Computed values

hybrid DFT (HSE06) gives ordered In0.25Ga0.25Al0.5As0.25P0.25Sb0.5 (#1) a volume of 27 Å³/atom.

DFT (PBEsol) gives SrCaZnAs2 (Cmc21) (+0.8% biaxial strain in the (100) plane) a volume of 25 Å³/atom.

MS0 gives MoGeAs (#129) a volume of 16 Å³/atom.

PET-OMat-S (machine-learned potential) gives Al2TlIn2Sb5 (#44) (at 1.5 GPa) a volume of 33 Å³/atom.

hybrid DFT (HSE06) predicts that Pt2Nb (#71) (+1% uniaxial strain along [010]) has a volume of 16 Å³/atom. In the lab, unstrained Pt2Nb (Immm) shows a volume of 15.60 Å³/atom (diffraction).

MEAM (force field) predicts that AlN (#136) (at 12 GPa) (remark: doubtful: it relaxed to a cell whose proportions differ from the given one's by over 8%) has a volume of 10 Å³/atom. Experimentally, AlN (P63mc) at ambient pressure has a volume of 10.43 Å³/atom (diffraction).

PET-MAD-S 1.6 (machine-learned potential) gives ordered GeS0.4Se0.6 (#139) a volume of 21 Å³/atom.

DFT (r2SCAN) predicts that MgSr3O (#221) has a volume of 30 Å³/atom.